DFT results

crystal & symmetry & system & functional & remark & result & measured \\
\hline
Ba3V2O8 & R-3m & - & HSE06+BSE & - & lowest direct exciton binding energy 1.958 eV; lowest bright exciton energy 4.099 eV; refractive index n at 589 nm with electron-hole interaction 1.994 & - \\
antifluorite Ca$_{2}$Sn & - & (111) surface, 8.6-Å-thick slab & HSE06+BSE & - & lowest direct exciton binding energy 0.449 eV; lowest bright exciton energy 0.989 eV & - \\
Ta$_{2}$SnO$_{6}$ & C2/m & - & HSE06+BSE & - & lowest direct exciton binding energy 0.553 eV; lowest bright exciton energy 3.249 eV; refractive index n at 589 nm with electron-hole interaction 2.407 & Ta2SnO6 (C2/c): refractive index = 2.418 (at 589 nm, middle principal value) \\
Zn$_2$PbSrO$_2$S$_2$ & P3m1 & 2D form, 1 layer & HSE06+BSE & - & lowest direct exciton binding energy 0.537 eV & - \\
GeTe & P3m1 & sheet, 1 layer & HSE06+BSE & - & lowest direct exciton binding energy 0.578 eV; lowest bright exciton energy 2.047 eV & - \\
beta-cristobalite SiO$_{2}$ & I$\bar{4}$2d & - & HSE06+BSE & - & lowest direct exciton binding energy 1.367 eV; refractive index n at 589 nm with electron-hole interaction 1.532 & SiO2 (quartz, P3121): refractive index = 1.555 (average index); SiO2 (α-quartz, P3121): exciton binding energy = 0.6 eV (single crystal, approximate, absorption edge minus first exciton peak) \\
calcite-type ScBO$_{3}$ & - & - & HSE06+BSE & - & lowest direct exciton binding energy 0.849 eV; lowest bright exciton energy 5.470 eV; refractive index n at 589 nm with electron-hole interaction 1.982 & refractive index = 1.872 (at 589 nm, greatest principal value, handbook value in mineralogists' notation) \\
M'-type GdTaO$_{4}$ & - & - & HSE06+BSE & doubtful & lowest direct exciton binding energy 0.976 eV; refractive index n at 589 nm with electron-hole interaction 2.137 & - \\
LiH3O2 & C2/m & - & HSE06+BSE & - & lowest direct exciton binding energy 1.385 eV; lowest bright exciton energy 5.679 eV; refractive index n at 589 nm with electron-hole interaction 1.619 & refractive index = 1.46 (monoclinic, at 589 nm, least principal value, 298 K) \\
SbSeCl & P3m1 & sheet, number of layers: 2 & evGW0+BSE & - & lowest direct exciton binding energy 0.329 eV; lowest bright exciton energy 1.685 eV & - \\
KNa$_{2}$P & Pmmn & (100) surface, 4.9-Å-thick slab & G0W0+BSE & - & lowest direct exciton binding energy 0.552 eV; lowest bright exciton energy 0.944 eV & - \\
ordered MoS$_{0.5}$Se$_{0.5}$Te & C2/m & sheet, 1-layer slab & G0W0+BSE & - & lowest direct exciton binding energy 0.479 eV; lowest bright exciton energy 1.808 eV & - \\